First-principles data

[rigid-ion Morse (force field)] rutile SnO2 (space group P42/mnm): average volume per atom = 12.0 Å3/atom [observed: volume 11.92 Å³/atom (diffraction)]